First-principles data

Formula	Space group	Case	Functional	Remark	Result	experimental value
ThCr2Si2-type SrCo2Si2	-	-	PBEsol	-	heat of formation -0.58 eV/atom	-
YNb2Ru3	P4/mmm	-	HSE06	-	calculated band gap Eg 0.00 eV	-
In3AsS3	Cm	-	r2SCAN	-	wavenumber of the lowest-lying optical phonon at the Brillouin zone centre (negative if imaginary) 34.28 1/cm	-
orthorhombic SiS2	No. 72	under uniaxial strain of +3% in the [100] direction, other dimensions fixed	LDA	-	calculated band gap Eg 2.76 eV	-
ZrScRh10	No. 12	-2.25% [100] uniaxial strain	r2SCAN	-	volume per atom 14.5 Å³ per atom	-
Cs4H3F	No. 139	-	r2SCAN	-	volume per atom 30.7 Å³ per atom	-
wurtzite ZnTe	No. 186	+0.75% isotropic strain within the (10-10) plane	HSE06	-	calculated direct band gap 2.161 eV	ZnTe (P63mc): band gap = 2.3 eV (nanostructure, micro-photoluminescence of single nanowires at room temperature)
AgTi4	No. 139	-	EAM (force field)	-	G_VRH 31.57 GPa; VRH Young's modulus 85.51 GPa; c11 159.0 GPa; c12 47.91 GPa; c13 86.55 GPa; c33 120.1 GPa	-
LiAg2SbS4	No. 82	-	MS2	doubtful: it includes the strain energy of another functional's geometry	heat of formation -0.37 eV/atom	-
BaZnAgGe2	No. 119	-	PBEsol	without LO-TO splitting	ω_max(Γ) 198 1/cm	-
MgCdZnO3	No. 156	-	r2SCAN-L	-	volume per atom 13.3 Å³ per atom	-
HfSn2PtS8	No. 12	-	PET-OMAD-S (machine-learned potential)	-	heat of formation -0.68 eV/atom	-
AgAlS2	No. 156	+3% isotropic strain within the (0001) plane	PET-MAD-S 1.6 (machine-learned potential)	-	strain energy 14.92 meV per atom; mean biaxial stress (tension positive) 4.162 GPa	-
Ta3In	No. 194	-	HSE06	-	calculated band gap Eg 0.00 eV	-
Sr2Ru4Si2AsP	No. 38	-	HSE06	-	wavenumber of the lowest-lying optical phonon at the Brillouin zone centre (negative if imaginary) 117.6 1/cm	-
AcCuTeO6	P312	-	r2SCAN	-	average electron effective mass 1.50 m₀	-